{"compound": "intermetallic Co4NiCu", "space_group": "P3m1", "method": "PBEsol", "DOS near EF (about ±0.2 eV) [states/eV per atom]": 0.986, "spin polarisation of the electronic states near the Fermi level [%]": -67.07, "arithmetic mean of the Voigt and Reuss shear moduli [GPa]": 97.46, "VRH-averaged elastic modulus E [GPa]": 255.4, "elastic stiffness constant C11 [GPa]": 373.6, "elastic stiffness constant C12 [GPa]": 186.1}
{"compound": "CaLa2HfO6", "space_group": "P21/c", "system": "(010) surface, 6.0 Å film", "method": "HSE06", "surface energy γ [J/m^2]": 1.0}
{"compound": "Rb (0 0 1)", "space_group": "I4/mmm", "system": "5.3-Å-thick slab", "method": "HSE06", "remark": "doubtful", "DOS near EF (about ±0.2 eV) [states/eV per atom]": 1.173}
{"compound": "intermetallic Ti3Fe2Pd (1 1 0)", "space_group": "P4/mmm", "system": "10.1-Å-thick slab", "method": "TM", "WF [eV]": 4.4}
{"compound": "IrO2 (iridium oxide)", "space_group": "P42/mnm", "system": "Re(Ir) defect, 1 of 8 replaced", "method": "HSEsol", "remark": "doubtful", "total spin magnetic moment of the cell [μ_B]": 3.741}
{"compound": "NaSbSe2", "space_group": "C2/m", "measured": "NaSbSe2 (Fm-3m): band gap = 1.3 eV (298 K, approximate)", "method": "HSE06", "calculated bandgap [eV]": 1.2}
{"compound": "Sn2Ge3S2Se3", "space_group": "Cm", "system": "(010) surface, 4.0 Å film", "method": "HSE06", "calculated lowest direct band-gap energy E_dir [eV]": 1.724}
{"compound": "Pt2PdGe4 (platinum palladium germanide)", "space_group": "R-3m", "method": "PET-MAD-S 1.6 (machine-learned potential)", "lowest q = 0 optical phonon frequency ν_opt (minus sign if imaginary) [1/cm]": 46.13}
{"compound": "δ-AuSn", "space_group": "P63/mmc", "system": "V substituting for Au, 1 in 16", "method": "HISS", "remark": "doubtful", "DOS near EF (about ±0.4 eV) [states/eV per atom]": 0.274, "total spin magnetic moment of the cell [μ_B]": 3.576}
{"compound": "AgGaSe2O8", "space_group": "C2/m", "system": "neutral O vacancy (site 1 of 3), 48-atom cell, from the pure elements", "method": "LDA", "remark": "doubtful: it includes the strain energy of another functional's geometry", "defect formation energy [eV]": 0.3}
{"compound": "LiAuH2 (lithium gold hydride)", "space_group": "R-3m", "method": "HSE06", "calculated lowest direct band-gap energy E_dir [eV]": 1.241, "mh* (harmonic average over directions) [m_0]": 0.147}
{"compound": "L12-ordered CoPt3", "system": "Ti(Co) defect, 1 of 8 replaced", "method": "PBEsol+DMFT", "largest long-lived d-shell local moment in the paramagnetic state [μ_B]": 1.696, "max. instantaneous d moment [μ_B]": 1.936}
{"compound": "intermetallic Au8Ag", "system": "slab model of the (110) surface, slab thickness ca. 12 Å, Miller indices {100} in the underlying cubic lattice, Pt substitution at the outermost Au positions", "method": "r2SCAN", "DOS near EF (about ±0.2 eV) [states/eV per atom]": 0.715}
{"compound": "LaTi2Ga4", "system": "(100) film, about 14 Å thick (on the ordered crystal's own axes), with In for the outermost Ga", "method": "HISS", "DOS near EF (about ±0.2 eV) [states/eV per atom]": 0.782}
{"compound": "intermetallic RuRhCo (1 1 0)", "space_group": "I4mm", "system": "9.3-Å-thick slab", "method": "HSE06", "remark": "doubtful", "WF [eV]": 4.7}
{"compound": "intermetallic Rh7Ga", "space_group": "Fm-3m", "method": "TM", "DOS near EF (about ±0.4 eV) [states/eV per atom]": 1.043}
{"compound": "intermetallic SrCuAl2", "space_group": "R-3m", "system": "Zr(Sr) defect, 1 of 8 replaced", "method": "PBEsol", "length of lattice vector a [Å]": 4.190, "unit-cell edge length c [Å]": 16.86, "average bond length at the dopant site (20 nearest neighbors) [Å]": 3.610, "relative change in volume per atom [%]": -4.459}
{"compound": "Hf3Zr3P2As2", "space_group": "Cm", "method": "r2SCAN", "calculated density [g/cm^3]": 8.549, "⟨dNN⟩ [Å]": 2.585, "length of lattice vector a [Å]": 12.21, "unit cell dimension b [Å]": 3.590, "unit-cell edge length c [Å]": 9.047, "lattice parameter β (conventional cell) [degrees]": 90.03}
{"compound": "Cd4ZnTe5 (cadmium zinc telluride)", "space_group": "I-4", "system": "neutral Zn(i) defect, calculated in a cell of 30 atoms", "measured": "Cd0.8Zn0.2Te (alloy, F-43m): optical gap = 1.57 eV (300 K, transmission cut-on energy, optical transmission)", "method": "HSE06", "calculated largest gap near EF [eV]": 1.114, "calculated HOMO-LUMO energy gap ΔEHL [eV]": 1.114}
{"compound": "CdZnSeTe", "space_group": "Pm", "system": "Sb substituting for Cd (site 2 of 2), 1 in 8", "method": "LDA", "calculated largest gap near EF [eV]": 0.641, "calculated HOMO-LUMO energy gap ΔEHL [eV]": 0.000}
{"compound": "MgCuP (magnesium copper phosphide)", "space_group": "P63mc", "system": "(10-10) face, 10.2-Å-thick slab", "method": "SCAN+rVV10", "remark": "doubtful: the cells may differ in a second way, such as a distortion that only some of them made, so their differences needn't come from the stated change", "calculated bandgap [eV]": 0.0}
{"compound": "kagome-staircase Ni3V2O8", "system": "Co(V) defect, 1 of 4 replaced", "measured": "undoped Ni3V2O8 (Kagome staircase, Cmce): band gap = 2.29 eV (single crystal, 300 K, optical absorption)", "method": "PBEsol+U", "calculated largest gap near EF [eV]": 0.579, "calculated HOMO-LUMO energy gap ΔEHL [eV]": 0.000}
{"compound": "Al2GeTe", "space_group": "I-42d", "method": "r2SCAN", "atomic volume [Å³/atom]": 27}
{"compound": "intermetallic Ba2RhPdGa", "space_group": "P4/nmm", "system": "neutral V(Ga) defect, 30-atom supercell, elemental reference states", "method": "r2SCAN", "defect formation energy [eV]": 2.5}